Computed values

compound & space group & case & experiment & theory & remark & result \\
\hline
tetragonal TiAl2Ru3 & P4/mmm, No. 123 & - & - & r2SCAN+SOC & - & E_f -0.8 eV per atom \\
trigonal NiCuAl3 & P3m1, No. 156 & - & - & SevenNet-0 (machine-learned potential) & - & V/N 14 Å³/atom \\
zinc-blende AlAs & F-43m & - & volume 22.67 Å³/atom (diffraction) & PBE+D3 & doubtful & V/N 23 Å³/atom \\
TaMo & Pm-3m & - & - & r2SCAN meta-GGA & - & resistivity ρ at 300 K 5 μΩ cm \\
rhombohedral NaYS2 & R-3m, No. 166 & at p = 1 GPa & NaYS2 (R-3m) at ambient pressure: volume 22.49 Å³/atom (302 K, diffraction) & DFT-LDA & - & V/N 21 Å³/atom \\
CaC2-I & - & +1.5% uniaxial strain parallel to [110] & - & DFT (PBEsol) & - & strain energy 1.032 meV per atom; uniaxial stress (+ tensile, − compressive) 1.490 GPa \\
cubic Au4BiPb & F-43m, No. 216 & - & - & DFT (PBEsol) & - & electronic density of states near the Fermi level (within about 0.4 eV) 0.321 states/eV per atom; polycrystalline shear modulus in the Voigt-Reuss-Hill approximation 23.28 GPa; E_VRH 65.41 GPa; ω_max(Γ) of the simulation cell 186.5 cm-1; ΔH_mix relative to Au2Pb (Fd-3m) and Au2Bi (Fd-3m) -3.848 meV per atom; Hill-averaged Poisson ratio 0.405 \\
tetragonal Zn2TeS & P-4m2, No. 115 & - & ZnS0.5Te0.5 (alloy): band gap 2.36 eV & DFT (PBE) & - & calculated bandgap energy 0.8 eV \\